Simulation summary

* GaSF (space group Amm2): SevenNet-l3i5+D3(BJ) (machine-learned potential) (remark: doubtful: it relaxed to a cell whose proportions differ from the given one's by over 8%) formation energy -1.36 eV per atom
* SrPdAs (space group P-6m2, No. 187): PET-MAD-S 1.6 (machine-learned potential) lowest optical phonon at the zone centre (negative if imaginary) 107.3 cm⁻¹
* CsVI6 (space group F-43m, No. 216): PBEsol formation energy -0.79 eV per atom
* Li2MnCl4 (space group I-4): HSE06 (remark: doubtful: two programs disagree under PBEsol) lattice constant c 11.15 Å
* MgAu2Al (space group Fm-3m, No. 225): r²SCAN formation energy -0.50 eV per atom
* Ti3Co3Ge2Si (space group P-62m, No. 189): PBEsol density of states within about 0.2 eV of the Fermi level 0.845 states/eV per atom, spin polarisation near the Fermi level 3.19 %, largest spin moment on one atom 0.090 μB
* Pb2SnZnSe4 (space group Pm, No. 6): PBEsol theoretical band gap 0.20 eV
* Ti5Ni2Si2Ge2 (space group P3m1, No. 156): r²SCAN density 5.536 g/cm³, mean distance to the nearest neighbour 2.504 Å, lattice constant a 4.329 Å, lattice constant c 10.31 Å, mean distance from the Ti site to its first shell of neighbours 2.736 Å
* RbLi3S2 (space group C2/m): r²SCAN density 2.289 g/cm³, mean distance to the nearest neighbour 2.512 Å, lattice constant a 15.98 Å, lattice constant b 4.148 Å, lattice constant c 8.179 Å, β of the conventional cell 114.2 °
* TlPtBiO6 (space group P312, No. 149), (10-10)-plane biaxial strain: -0.8%: PET-MAD-S 1.6 (machine-learned potential) volume 13.1 Å³ per atom
* MgPd4Cu4 (space group I4/mmm, No. 139): vdW-DF2 density of states within about 0.2 eV of the Fermi level 0.335 states/eV per atom
* Ti3Pt2NiSi3 (space group P3m1, No. 156), uniaxial [11-20] strain of +2%: AK13 hole mass (harmonic mean over directions) 0.966 m_e
* HfZr3Sb2P2 (space group P3m1, No. 156), -1.5% biaxial strain in (10-10), no Poisson relaxation: PET-OMAD-S (machine-learned potential) energy relative to the unstrained cell 8.312 meV/atom, mean in-plane stress, positive in tension -4.476 GPa
* Mg2ZnSe2Te (space group I-4m2), +1.12% shear strain between [100] and [001]: HSE06 theoretical band gap 2.50 eV
* Co4SiGe (space group Pmc21, No. 26): HSEsol (remark: doubtful: the cell isn't fully relaxed) net magnetic moment 0.94 μB per atom
* MgY2Ag (space group P4mm, No. 99): PBEsol volume 24.5 Å³ per atom
* Ta3Cr5 (space group P4/mmm): MACE-MPA-0 (machine-learned potential) lowest optical phonon at the zone centre (negative if imaginary) 52.51 cm⁻¹
* rutile tin(IV) oxide, -2.25% biaxial strain in (100), no Poisson relaxation: r²SCAN hole mass (harmonic mean over directions) 1.463 m_e, energy relative to the unstrained cell 20.95 meV/atom, mean in-plane stress, positive in tension -11.99 GPa
* Rb2OsRuF12 (space group C2, No. 5): SevenNet-0 (machine-learned potential) (remark: without LO-TO splitting) highest zone-center phonon frequency 629 cm⁻¹
* Ti3Si4C7 (space group R3m, No. 160): r²SCAN hole mass (harmonic mean over directions) 0.746 m_e
* U2Rh2Ga (space group P4/mbm, No. 127): PET-OMat-S (machine-learned potential) shear modulus (Hill average) 27.89 GPa, Young's modulus (Hill average) 77.99 GPa, elastic constant C11 156.4 GPa, elastic constant C12 95.53 GPa, elastic constant C13 125.3 GPa, elastic constant C33 158.0 GPa
* La3Co2NiSn3 (space group P-62m): MACE-MPA-0 (machine-learned potential) shear modulus (Hill average) 34.62 GPa, Young's modulus (Hill average) 89.72 GPa, elastic constant C11 110.7 GPa, elastic constant C12 47.17 GPa, elastic constant C13 58.55 GPa, elastic constant C33 110.1 GPa
* UNi2Ge2 (space group I4/mmm, No. 139), (100)-plane biaxial strain: +2%: PET-OMat-S (machine-learned potential) volume 16.3 Å³ per atom [lab value: unstrained UNi2Ge2 (I4/mmm): volume 15.96 Å³/atom (diffraction)]
* MgHgS2 (space group C2/c, No. 15): PBEsol mean electron effective mass 0.56 electron masses
* Li3N (trilithium nitride) (space group Pm-3m, No. 221): M06-SX volume 14.1 Å³ per atom [lab value: Li3N (P6/mmm): volume 11.36 Å³/atom (diffraction)]
* Sr2W3O8 (space group C2/m, No. 12), (010)-plane biaxial strain: -2.4%: r²SCAN density of states within about 0.4 eV of the Fermi level 0.112 states/eV per atom, mean in-plane stress, positive in tension -7.540 GPa
* YS (yttrium monosulphide) (space group P63/mmc, No. 194), wurtzite-type initial configuration: PET-OMat-S (machine-learned potential) energy relative to the rocksalt structure 231.9 meV/atom
* Hf2FeNi9 (space group P4/mmm): LDA net magnetic moment 0.40 μB per atom
* Hg4SSe2Te (space group P-4m2, No. 115): r²SCAN formation energy -0.20 eV per atom
* Ge4Se5S (space group C2/m, No. 12): LDA (remark: doubtful: it includes the strain energy of another functional's geometry) formation energy -0.20 eV per atom
* Hf7Mo (space group I4/mmm, No. 139): PET-OMat-S (machine-learned potential) elastic constant C11 133.1 GPa, elastic constant C12 61.61 GPa, elastic constant C13 93.73 GPa, elastic constant C33 104.0 GPa, elastic constant C44 -166.8 GPa
* Ag6SbPTe6 (space group R3m, No. 160): PBEsol+D3(BJ) mean electron effective mass 0.47 electron masses